[DFT (LDA)] HfSSe (P3m1), at 2 GPa: V/N = 21.0 Å³/atom
[DFT-PBEsol] MgZn5Y4Mn2 (I4mm): mean density of states in a window of roughly ±0.4 eV centred on EF = 0.821 states/eV per atom, degree of spin polarisation around EF = -19.44 %, highest zone-center phonon frequency of the computed cell = 289.3 1/cm, largest single-site spin moment (m_max) = 3.592 μB
[DFT-PBEsol] O7 Sb2 Sc2 Sr1 (R32, No. 155): wavenumber of the lowest-lying optical phonon at the Brillouin zone centre (negative if imaginary) = 31.28 1/cm, relative permittivity εr (electronic contribution, averaged over directions) = 3.705, directionally averaged long-wavelength refractive index = 1.925
[mBEEF] Ag1 Mn1 O2 (C2/m, No. 12), biaxial ε∥ = +1%, (100) plane (remark: not the ground state): largest single-site spin moment (m_max) = 3.756 μB
[DFT-HSE06] rock-salt calcium oxide: theoretical band gap Eg = 5.33 eV [measured: band gap 6.9 eV (rocksalt)]
[DFT (LDA)] Al1 Ge1 Mn2 (I4mm, No. 107), +2% uniaxial deformation along [110]: V/N = 12.9 Å³/atom
[DFT-HSE06] Co1 Mn7 (Fm-3m, No. 225) (remark: doubtful): wavenumber of the lowest-lying optical phonon at the Brillouin zone centre (negative if imaginary) = 61.01 1/cm
[DFT-PBEsol] Rh2 Sc1 Si2 (I4/mmm, No. 139): ρλ figure of merit for basal-plane transport = 18.35 10⁻¹⁶ Ω m², product of resistivity and electron mean free path along the c direction = 10.35 10⁻¹⁶ Ω m², VRH Poisson's ratio = 0.291, polycrystalline longitudinal sound velocity = 6.605 km/s, transverse acoustic velocity vT in polycrystalline form = 3.583 km/s, ΘD (elastic) = 480.6 K
[optB86b-vdW] N9 Sb1 (R-3, No. 148), pressure: 8 GPa: theoretical lowest direct bandgap = 2.078 eV
[DFT-PBEsol] M'-yttrium tantalate, biaxial ε∥ = +1%, (100) plane: theoretical lowest direct bandgap = 4.427 eV [measured: unstrained YTaO4 (C2/c): band gap 5.0 eV (transmittance)]
[MACE-MPA-0 (machine-learned potential)] C2 Si1 Ta2 Zr1 (P6_3mc, No. 186): C44 = 159.7 GPa, VRH Poisson's ratio = 0.266, polycrystalline longitudinal sound velocity = 6.229 km/s, transverse acoustic velocity vT in polycrystalline form = 3.519 km/s, ΘD (elastic) = 490.8 K
[DFT-r2SCAN] Ag2ZnSiS4 (Pmn21), -1% biaxial strain in the (001) plane: ε(0) = 8.4
[PBE0-1/3] In2O3 (Pbcn), +1.5% biaxial strain in the (010) plane: theoretical lowest direct bandgap = 4.011 eV, elastic strain energy = 5.293 meV per atom, mean in-plane stress σ∥ (positive = tensile) = 4.568 GPa [measured: unstrained In2O3 (cubic bixbyite, Ia-3): band gap 2.7 eV (single crystal, photoemission)]
[HISS] Ga2AlPSb2 (P3m1): wavenumber of the lowest-lying optical phonon at the Brillouin zone centre (negative if imaginary) = 51.02 1/cm
[DFT-PBEsol] Ag1 Cd1 Pt1 Zn1 (P4mm, No. 99): incompressibility = 114 GPa
[DFT-HSE06] Mg3 Pb4 S7 (R-3m, No. 166), +2.25% uniaxial deformation along [0001]: theoretical band gap Eg = 0.25 eV
[PET-OMat-S (machine-learned potential)] Co1 Cu4 (C2/m, No. 12): V/N = 11.6 Å³/atom
[DD-RSH-CAM] ilmenite-type calcium stannate, ε_biax = +2% in the (0001) plane, all other strains zero: theoretical band gap Eg = 5.96 eV [measured: unstrained CaSnO3 (R-3): band gap 4.4 eV (powder, optical absorption)]
[r²SCAN+D3(BJ)] InGaO3 (Cmc21): V/N = 12.3 Å³/atom [measured: InGaO3 (P63/mmc): volume 11.42 Å³/atom (diffraction)]
[PET-OMAD-S+D3(BJ) (machine-learned potential)] I5 Li1 Sn2 (C2, No. 5), +2% uniaxial deformation along [100]: elastic strain energy = 0.968 meV per atom, σ (uniaxial, tension positive) = 0.453 GPa
[BEEF-vdW] Au2 Mn1 (C2/m, No. 12): total magnetic moment per atom = 1.37 Bohr magnetons per atom [measured: Au2 Mn1 (I4/mmm): saturation moment per atom 1.16 μB (in a saturating field, field-induced ferromagnetic state, above 20 kOe)]
[DFT-PBEsol] Ba1 S2 Se2 Tl2 (Cccm, No. 66): electron effective mass m* = 0.37 m₀
[vdW-DF] Ti6PdPb (Pm-3) (remark: doubtful: the average over energy may be far from the value at the Fermi level itself, and can even change the other way): mean density of states in a window of roughly ±0.2 eV centred on EF = 1.105 states/eV per atom
[HISS+SOC] AlB2-type tantalum diboride (P6/mmm, No. 191): mean density of states in a window of roughly ±0.4 eV centred on EF = 0.276 states/eV per atom